compound & symmetry & case & measured & method & result \\
\hline
Cs2LiInI6 & P4/mmm & at 2 GPa & - & PBE+D3 & DOS within ~0.2 eV of E$_{F}$ 0.182 states/eV per atom \\
trigonal Ga$_{2}$PAs & P3m1 & - & Ga2PAs (alloy, F-43m): band gap = 2.0 eV (300 K) & LDA & theoretical energy gap 0.75 eV \\